DFT results

Task: estimate the PBE result for CdZnTe2 (R-3m).
Answer: lattice constant a 4.192 Å, cell length c 20.81 Å, crystal density 6.811 g/cm^3 and mean distance to the closest neighbouring atom 2.943 Å

Q: What does MACE-MPA-0 (machine-learned potential) give for Mg2Co3Ni3C2 (Pmmm)?
A: The cell volume per atom is 10.9 Å³ per atom.

Q: What does PBE give for NaNiVO4 (Cmcm)?
A: The largest local spin magnetic moment μ_spin is 1.555 μ_B.

Q: What does LAK give for SnGe (P63/mmc)?
A: The cell volume per atom is 26.1 Å³ per atom.

Task: estimate the LDA result for HfSnSe2Te2 (Pm) (+2.4% (100) biaxial strain).
Answer: calculated band gap Eg 0.00 eV

Q: What does PET-MAD-S 1.6 (machine-learned potential) give for NaNbS2 (P63/mmc) (-2.4% (10-10) biaxial strain)?
A: The cell volume per atom is 17.2 Å³ per atom.
Experimentally, unstrained NaNbS2 (P63/mmc) has a volume of 17.81 Å³/atom (diffraction).

Q: What does PBE give for AlIn3O6 (R3) (-2.4% biaxial strain in the (11-20) plane, other dimensions held)?
A: The mean distance to the closest neighbouring atom is 1.980 Å, the shortest O–neighbor distance in the first coordination shell is 1.895 Å and the maximum distance from O to its first-shell neighbors is 2.291 Å.

Task: estimate the HSE06@PBE result for GaAl3O6 (R3) (+1.5% biaxial strain in (0001), no Poisson relaxation).
Answer: calculated band gap Eg 6.62 eV
Experimentally, GaAl3O6 (alloy, R-3c) has a band gap of 7.88 eV (film, XPS energy-loss onset).

Q: What does LDA give for Ge2SiN4 (Imma) (strained +5.4% in shear between [001] and [100])?
A: The electron effective mass is 0.33 m₀.

Task: estimate the LAK result for Sr2TiSnO6 (Fm-3m) (on the lattice of Ba2TiSnO6) (remark: doubtful).
Answer: harmonic average of the effective mass of holes over crystal directions 1.205 m₀

Task: estimate the PBE result for ZrTiSi4 (F222) (+1.6% (010) biaxial strain).
Answer: electronic density of states near the Fermi level (within about 0.2 eV) 0.366 states/eV per atom, strain energy Es 9.510 meV/atom and mean biaxial stress (tension positive) 5.917 GPa

Q: What does PET-OMat-S (machine-learned potential) give for Ti2TaNbCo8 (P3m1)?
A: The softest optical mode frequency at q = 0 (negative if unstable) is 50.98 cm-1.

Task: estimate the PET-OMAD-S (machine-learned potential) result for Ni3Sn4 (C2/m) (+1.6% biaxial strain in (010), no Poisson relaxation).
Answer: strain energy Es 6.320 meV/atom and mean biaxial stress (tension positive) 3.512 GPa

Task: estimate the PW91 result for MnPdPt3Ni3 (P4mm).
Answer: electronic density of states near the Fermi level (within about 0.2 eV) 1.291 states/eV per atom, spin polarisation near the Fermi level -3.48 % and largest local spin magnetic moment μ_spin 3.143 μ_B

Task: estimate the PET-OMat-S (machine-learned potential) result for Fe4Pd2AlBi (R3m).
Answer: cell volume per atom 15.0 Å³ per atom

Q: What does LDA give for VSnS4 (P-3m1)?
A: The total magnetic moment per atom is 0.17 μB/atom.

Q: What does PBEsol give for Ga4Sn3Pb (I-42m) (pressurized to 1 GPa)?
A: The volume strain εV is -1.795 %.

Q: What does PET-MAD-S 1.6 (machine-learned potential) give for Cs2SnBr3I3 (R3m) (+1% (11-20) biaxial strain)?
A: The cell volume per atom is 41.6 Å³ per atom.

Q: What does HSE06@PBE give for Sn3SiO8 (R-3) (+2.4% (0001) biaxial strain)?
A: The calculated Eg^dir is 2.603 eV.

Task: estimate the PBE result for altaite (lead monotelluride).
Answer: cell volume per atom 35.4 Å³ per atom
When PbTe (Fm-3m) is measured, the volume is 33.73 Å³/atom (diffraction).

Q: What does r2SCAN give for CuInSe2 (P-4m2) (-2% biaxial strain in the (001) plane)?
A: The lattice strain perpendicular to the (001) planes is 2.604 %.

Q: What does WC give for wurtzite boron nitride (remark: doubtful: it includes the strain energy of another functional's geometry)?
A: The E_f is -1.57 eV atom⁻¹.
As measured, BN (P63mc) has a formation enthalpy of -262 kJ/mol (w-BN (wurtzitic), 298 K, derived from measured w-BN to h-BN transformation enthalpy, differential scanning calorimetry).

Task: estimate the PBE result for Mg2CrIr5B2 (P4/mbm).
Answer: E_f -0.41 eV atom⁻¹

Task: estimate the SevenNet-l3i5+D3(BJ) (machine-learned potential) result for InCuGa2O4 (P-6m2).
Answer: E_f -1.39 eV atom⁻¹